Calculated properties

At the PBE level, a slab cut parallel to the (11-20) plane of MgZnSe2 (roughly 8 angstroms thick) shows a calculated minimum direct band gap of 2.468 eV.
At the PBEsol level, a neutral Si-on-W antisite defect in WMo2Si6 (C222) (36-atom host supercell) shows an avg. 1NN radial relaxation around the defect (+ outward, − inward) of -0.011 Å and a maximum host-atom displacement Δr_max of 0.044 Å.
In the lab, bulk CsCl (CsCl type, Pm-3m) shows a band gap of 8.3 eV (mostly low-temperature values). According to HSE06@PBE, a (110) slab of alpha-CsCl (Pm-3m) (thickness t = 8.6 Å) has a calculated energy band gap of 5.56 eV.
At the LDA level, a (001) film of Rh2Al9 (about 9 Å thick) shows an E_vac − E_F of 4.30 eV.
At the vdW-DF2 level, a 2D sheet of WMoO6 (Pmn21) (1L) shows a formation energy per atom of -2.24 eV/atom.
According to PBEsol, SnSiC2 (P63mc) (remark: doubtful: it includes the strain energy of another functional's geometry) has a formation energy per atom of 0.40 eV/atom.
At the PBEsol+D3(BJ) level, CsRb3Li2In2Cl12 (R3m) (remark: doubtful: it includes the strain energy of another functional's geometry) shows a formation energy per atom of -1.82 eV/atom.
Measurements on bulk GaSb (F-43m) find a band gap of 0.67 eV (direct). According to HSE06@PBE, a (110) slab of GaSb-I (thickness t = 17.3 Å) has a calculated minimum direct band gap of 1.150 eV.
At the PBE+D3 level, a (010) slab of InS (Pnnm) (thickness t = 16.0 Å) shows an E_vac − E_F of 4.42 eV.
At the PBEsol level, a 2D sheet of Pt2SeS3 shows a highest zone-center phonon frequency of the computed cell of 338.5 cm^-1.
Measurements on In0.5Ga0.5N (alloy, wurtzite, P63mc) find a band gap of 1.75 eV (film, 295 K, optical absorption). According to HSE06@PBE, a (010) slab of InGaN2 (Pmc21) (thickness t = 11.7 Å) has a calculated minimum direct band gap of 1.429 eV.
At the r2SCAN level, TiTaCo8Cu2 (R3m) (remark: doubtful) shows a mean density of states in a window of roughly ±0.4 eV centred on E_F of 0.904 states/eV per atom, a spin polarization near the Fermi level of -52.39 % and a max. atomic spin moment m_s of 1.697 μB.
At the PBE level, a (110) slab of sphalerite-type CdTe (thickness t = 9.2 Å) (remark: doubtful: it includes the strain energy of another functional's geometry) shows a surface energy per unit area of 0.19 J/m2.
At the PBEsol+D3 level, a sheet of GeS2 (P42/nmc) (3 layers) shows an ionization energy of 5.62 eV.
At the PBEsol level, Li3Al2 (R-3m) shows a formation energy per atom of -0.18 eV/atom.
As measured, unstrained Si (diamond, Fd-3m) has a band gap of 1.11 eV (298 K). According to optB88-vdW, Si (Cmcm) (at a (11-20) biaxial strain of +1%) has a calculated largest spacing between adjacent energy levels near the Fermi level of 0.569 eV and a calculated gap between the highest occupied and lowest unoccupied levels of 0.569 eV.